Simulation summary

Within PET-OMAD-S (machine-learned potential), VTa4HfC6 [P-3m1] is found to have a volume per atom of 10.8 Å³ per atom. Within HSE06, ZnInAsTe [R3m] is found to have a volume per atom of 28.8 Å³ per atom. Cd4SSe2Te [P-4m2] was studied in Stillinger-Weber (force field), where its volume per atom equals 28.4 Å³ per atom. Within SOGGA, HfSnS2 [R-3m] is found to have a volume per atom of 22.2 Å³ per atom. Within PBEsol, NaBiTe2 [R3m] is found to have a volume per atom of 32.7 Å³ per atom. Within HSE06, HfNi6Sn [P-6m2] is found to have a volume per atom of 12.5 Å³ per atom. Within r2SCAN+D3(BJ), Zn4S3Se [P-4m2] is found to have a volume per atom of 20.0 Å³ per atom. Within SevenNet-0+D3(BJ) (machine-learned potential), Zn2TiSnO6 [R3] is found to have a volume per atom of 11.1 Å³ per atom. TiW [Pmm2] was studied in SCAN, where its volume per atom equals 16.1 Å³ per atom. SrInGeH [P3m1] was studied in vdW-DF3-opt2, where its volume per atom equals 21.5 Å³ per atom. Within PBEsol, HfNbPd4 [Pmmm] is found to have a volume per atom of 16.0 Å³ per atom. MgZrPd2 [I4/mmm] was studied in PBEsol, where its volume per atom equals 17.0 Å³ per atom. Within MS0, Ca2AgAuO4 [C2/m] is found to have a volume per atom of 14.0 Å³ per atom. HfSeS [P-3m1] (2 + 2 superlattice) was studied in rev-vdW-DF2, where its volume per atom equals 23.4 Å³ per atom. Within r2SCAN, Nb6C3N [R3] is found to have a volume per atom of 12.9 Å³ per atom. PdNi2Al3 [P4/mmm] was studied in r2SCAN+rVV10, where its volume per atom equals 12.5 Å³ per atom. barium sulfate [I4_1/amd] was studied in r2SCAN, where its volume per atom equals 16.1 Å³ per atom. Experiment gives BaSO4 (Pnma) a volume of 14.45 Å³/atom (diffraction). MnPtF6 [R-3] (+1% uniaxial strain along [11-20]) was studied in HSE06, where its volume per atom equals 14.4 Å³ per atom. Measurements on unstrained MnPtF6 (R-3) find a volume of 13.30 Å³/atom (diffraction). Nb3Ge [Pm-3m] was studied in r2SCAN+rVV10, where its volume per atom equals 16.9 Å³ per atom. Measurements on Nb3Ge (Pm-3n) find a volume of 17.25 Å³/atom (diffraction). rock-salt ZrC [Fm-3m] was studied in PBEsol, where its volume per atom equals 12.7 Å³ per atom. Experiment gives it a volume of 12.98 Å³/atom (298 K, diffraction). Hf2TiS6 [P-3m1] was studied in r2SCAN+D3(BJ), where its volume per atom equals 21.3 Å³ per atom. Within HSE06, TeSO4 [Ima2] is found to have a volume per atom of 15.5 Å³ per atom. Within r2SCAN, L21 MgSnNi2 is found to have a volume per atom of 14.3 Å³ per atom. Experimentally, it has a volume of 14.17 Å³/atom (diffraction). ZnAl2SnO6 [P-3m1] (biaxial ε∥ = +1.6%, (0001) plane) was studied in r2SCAN+D3(BJ), where its volume per atom equals 11.1 Å³ per atom.